DFT results

We ran HSE06 + SOC on valence-band holes in orthorhombic InOF (Fddd) and found that its Seebeck coefficient at 300 K and a carrier concentration of 1e+18 cm⁻³ is 514 μV/K, its Seebeck coefficient at 300 K and a carrier concentration of 1e+19 cm⁻³ is 319 μV/K, its Seebeck coefficient at 300 K and a carrier concentration of 1e+20 cm⁻³ is 147 μV/K and its Seebeck coefficient at 300 K and a carrier concentration of 1e+21 cm⁻³ is 108 μV/K.
When monoclinic Ca$_2$V(PO$_4$)(P$_2$O$_7$) (P2$_1$/c) is calculated with r2SCAN+U and HSE06, the static dielectric constant is 11.0.
We ran r²SCAN on double perovskite La$_2$MgRhO$_6$ and found that its vibrational contribution to the free energy at 50 K is 59 meV per atom, its vibrational contribution to the free energy at 100 K is 58 meV per atom, its vibrational contribution to the free energy at 200 K is 48 meV per atom, its vibrational contribution to the free energy at 298 K is 30 meV per atom, its vibrational contribution to the free energy at 600 K is -63 meV per atom and its vibrational contribution to the free energy at 1000 K is -242 meV per atom.
When rhombohedral PbSnTe$_2$ (R$\bar{3}$m) is calculated with r2SCAN+rVV10 and r2SCAN, the average energy of the polar longitudinal-optic modes is 15 meV.
When rhombohedral SnP$_2$S$_6$ (R3) is calculated with r2SCAN+rVV10 and r2SCAN (remark: signs depend on the cell's orientation), the piezoelectric matrix element d$_{11}$ (strain-charge form) is 0.1 pC/N, the piezoelectric matrix element d$_{14}$ (strain-charge form) is -9.4 pC/N, the piezoelectric matrix element d$_{15}$ (strain-charge form) is 0.8 pC/N, the piezoelectric matrix element d$_{22}$ (strain-charge form) is -1.0 pC/N, the piezoelectric matrix element d$_{31}$ (strain-charge form) is -0.1 pC/N and the piezoelectric matrix element d$_{33}$ (strain-charge form) is 0.7 pC/N.
When wurtz-stannite Ag$_2$ZnSiS$_4$ is calculated with r²SCAN, the mean on-site interatomic force constant (IFC) for Ag is 48 N/m, the mean on-site interatomic force constant (IFC) for Zn is 98 N/m, the mean on-site interatomic force constant (IFC) for Si is 286 N/m and the mean on-site interatomic force constant (IFC) for S is 157 N/m.
When conduction-band electrons in cubic WO$_3$ (Pm$\bar{3}$m) is calculated with HSE06 + SOC, the Seebeck coefficient at 300 K and a carrier concentration of 1e+18 cm⁻³ is -414 μV/K, the Seebeck coefficient at 300 K and a carrier concentration of 1e+19 cm⁻³ is -226 μV/K, the Seebeck coefficient at 300 K and a carrier concentration of 1e+20 cm⁻³ is -107 μV/K and the Seebeck coefficient at 300 K and a carrier concentration of 1e+21 cm⁻³ is -43 μV/K.
We ran r2SCAN+U on Y2MnSnO6 (R3) and found that its mean vibrational wavenumber of the Y sublattice is 186 1/cm, its mean vibrational wavenumber of the Mn sublattice is 188 1/cm, its mean vibrational wavenumber of the Sn sublattice is 210 1/cm and its mean vibrational wavenumber of the O sublattice is 409 1/cm.
When orthorhombic BaLaAgS$_3$ (Pnma) (temperature: 300 K) is calculated with r2SCAN+rVV10, the phononic part of the thermal conductivity is 1.7 W/(m K), the lattice thermal conductivity κ$_l$ in the absence of isotopic disorder is 1.7 W/(m K), the phonon thermal conductivity for a grain size of 100 nm is 1.3 W/(m K), the thermal diffusivity of the lattice is 1.1 mm²/s, the isochoric volumetric heat capacity is 1.51 MJ/(m³ K) and the heat-capacity-weighted anharmonic linewidth-to-frequency ratio in percent is 2.1.
We ran HSE06 + SOC on holes in BaSrAs2 (P-62m) and found that its Seebeck coefficient at 300 K and a carrier concentration of 1e+18 cm⁻³ is 441 μV/K, its Seebeck coefficient at 300 K and a carrier concentration of 1e+19 cm⁻³ is 248 μV/K, its Seebeck coefficient at 300 K and a carrier concentration of 1e+20 cm⁻³ is 94 μV/K and its Seebeck coefficient at 300 K and a carrier concentration of 1e+21 cm⁻³ is 34 μV/K.
We ran r2SCAN+rVV10 on monoclinic BaSiS$_3$ (C2/c) and found that its 1D u$_{rms}$(Ba) at 0 K is 0.043 Å, its 1D u$_{rms}$(Si) at 0 K is 0.051 Å and its 1D u$_{rms}$(S) at 0 K is 0.059 Å.
We ran r2SCAN+rVV10 on trigonal BaSrAg$_2$As$_2$ (P$\bar{3}$m1) (remark: without LO-TO splitting) and found that its ω$_{max}$(Γ) is 173 1/cm.
When valence-band holes in trigonal CaPdSeO$_6$ (P312) is calculated with HSE06 + SOC, the largest ratio of power factor to scattering time at 300 K is 9.9 ×10¹⁰ W/(m K² s), the largest ratio of power factor to scattering time at 600 K is 21 ×10¹⁰ W/(m K² s) and the largest ratio of power factor to scattering time at 900 K is 25 ×10¹⁰ W/(m K² s).
When SrLaCuTe2Se (Cmcm) is calculated with r2SCAN+rVV10, the vibrational contribution to the free energy at 50 K is 18 meV per atom, the vibrational contribution to the free energy at 100 K is 11 meV per atom, the vibrational contribution to the free energy at 200 K is -17 meV per atom, the vibrational contribution to the free energy at 298 K is -58 meV per atom, the vibrational contribution to the free energy at 600 K is -226 meV per atom and the vibrational contribution to the free energy at 1000 K is -509 meV per atom.
When Ga 2p3/2 in hexagonal InGaO$_3$ is calculated with HSE06, the electron binding energy with the valence band edge E$_v$ taken as zero is 1111.93 eV.
When perovskite CuSeO$_3$ is calculated with r²SCAN (remark: without LO-TO splitting), the ω$_{max}$(Γ) is 813 1/cm.
We ran r2SCAN+U on rhombohedral FeAuF$_6$ (R$\bar{3}$) and found that its 1D u$_{rms}$(Fe) at 298 K is 0.082 Å, its 1D u$_{rms}$(Au) at 298 K is 0.079 Å and its 1D u$_{rms}$(F) at 298 K is 0.119 Å.
We ran HSE06 + SOC on conduction-band electrons in orthorhombic KZnPO$_4$ (Pna2$_1$) and found that its Seebeck coefficient at 900 K and a carrier concentration of 1e+18 cm⁻³ is -546 μV/K, its Seebeck coefficient at 900 K and a carrier concentration of 1e+19 cm⁻³ is -349 μV/K and its Seebeck coefficient at 900 K and a carrier concentration of 1e+20 cm⁻³ is -166 μV/K.
When Mg2InPN4 (Pmn21) is calculated with r²SCAN (remark: without LO-TO splitting), the ω$_{max}$(Γ) is 908 1/cm.
We ran HSE06 + SOC on valence-band holes in rock-salt LaP and found that its Seebeck coefficient at 900 K and a carrier concentration of 1e+18 cm⁻³ is -56 μV/K, its Seebeck coefficient at 900 K and a carrier concentration of 1e+19 cm⁻³ is -30 μV/K, its Seebeck coefficient at 900 K and a carrier concentration of 1e+20 cm⁻³ is 158 μV/K and its Seebeck coefficient at 900 K and a carrier concentration of 1e+21 cm⁻³ is 133 μV/K.
We ran r²SCAN on SrPt2 (Fd-3m) and found that its 1D u$_{rms}$(Sr) at 0 K is 0.041 Å and its 1D u$_{rms}$(Pt) at 0 K is 0.031 Å.
When monoclinic Zn$_2$P$_2$S$_6$ (C2/m) is calculated with r2SCAN+rVV10, the specific heat at constant volume at 298 K is 0.555 J/g·K.
When ζ-V$_2$O$_5$ (temperature: 600 K) is calculated with r²SCAN, the third- to second-order force ratio F$_3$/F$_2$ in percent at classical thermal displacements is 21, the Γ$_{4ph}$ as a percentage of Γ$_{total}$ for heat-carrying phonons is 23 and the percentage contribution of tunneling to thermal conductivity is 29.
We ran r2SCAN+rVV10 and r2SCAN on orthorhombic La$_2$Se$_2$S (Cmc2$_1$) and found that its average energy of the polar longitudinal-optic modes is 26 meV.
We ran r2SCAN + SOC on monoclinic Hf$_2$TeS$_6$ (C2/m) (remark: The undoped crystal's own electrons and holes change the coefficient by 10 μV/K or more up to 10¹⁸ per cm³ at 900 K, and the second set's often at heavier doping and lower temperature too. Those values hang on the gap, and on giving electrons and holes the same relaxation time. r2SCAN usually makes a gap too narrow. HSE06 gives these bands a gap of 1.75 eV) and found that its intrinsic σ/τ at 900 K is 0.0029 ×10¹⁸ per Ω m s.
We ran r²SCAN on γ-Li$_3$VO$_4$ and found that its static dielectric constant is 6.6. Experimentally, Li3VO4 (Pmn21) has a static permittivity of 6.65 (powder, microwave dielectric measurement).
When monoclinic MgZn$_2$O$_3$ (Cc) (temperature: 600 K) is calculated with r²SCAN, the lattice thermal conductivity κ$_L$ of an individual 100 nm crystallite along the a axis is 7.4 W/(m K), the lattice thermal conductivity κ$_L$ of an individual 100 nm crystallite along the b axis is 6.5 W/(m K) and the lattice thermal conductivity along the c axis within a single 100 nm grain is 7.7 W/(m K).
When tetragonal MgMn(SeO$_4$)$_2$ (I$\bar{4}$m2) is calculated with r2SCAN+U, the ω$_{max}$ is 953 1/cm, the frequency of the uppermost LO branch as q → 0 is 949 1/cm, the arithmetic mean of the phonon frequencies is 385 1/cm, the equivalent Debye temperature for the first phonon frequency moment is 738 K, the maximum phonon gap is 324 1/cm and the vibrational zero-point energy is 71.5 meV per atom.
We ran PBEsol + SOC on hexagonal Ta$_2$V$_3$Si (P6$_3$/mmc) and found that its ρ$_a$(300 K) is 78 micro-ohm cm and its ρ$_c$(300 K) is 52 micro-ohm cm.
When α-LaS$_2$ (P2$_1$/c) is calculated with HSE06 + SOC, the Seebeck coefficient at zero doping and 900 K with 1/τ(E) ∝ DOS(E) is -675 μV/K.
When monoclinic BiScS$_3$ (P2$_1$/m) is calculated with HSE06 + SOC, the intrinsic carrier concentration n$_i$ at T = 900 K is 2.3e+16 cm⁻³.
When conduction-band electrons in triclinic In$_2$O(AsO$_4$) (P$\bar{1}$) is calculated with HSE06 + SOC, the Seebeck coefficient at 300 K and a carrier concentration of 1e+18 cm⁻³ is -487 μV/K, the Seebeck coefficient at 300 K and a carrier concentration of 1e+19 cm⁻³ is -292 μV/K, the Seebeck coefficient at 300 K and a carrier concentration of 1e+20 cm⁻³ is -116 μV/K and the Seebeck coefficient at 300 K and a carrier concentration of 1e+21 cm⁻³ is -26 μV/K.